C6H11Cl3O2 (P21): calculated and measured properties

Volume
- calculated, r2SCAN+rVV10: 10 Å³/atom
- measured: 10.74 Å³/atom (293 K, diffraction)